Cs3Pu2Cl7 (space group #139) | r2SCAN+rVV10 | magnetic moment at the Pu site: 5.34 μB
MgMnSn (space group #62) | DFT (r2SCAN) | net spin moment: 0.00 μ_B/atom
KCeSiS4 (space group #4) | hybrid DFT (HSE06) | calculated smallest direct gap: 3.53 eV; vs measured: band gap 2.68 eV (powder, diffuse reflectance)
C6Br2F4 (space group #14) | r2SCAN+rVV10 | C 2p orbital occupancy per atom: 2.4 | VBM-referenced center of mass of the occupied C 2p partial DOS: -5.64 eV | Br 4p orbital occupancy per atom: 5.0 | VBM-referenced center of mass of the occupied Br 4p partial DOS: -2.32 eV | F 2p orbital occupancy per atom: 5.2 | VBM-referenced center of mass of the occupied F 2p partial DOS: -6.15 eV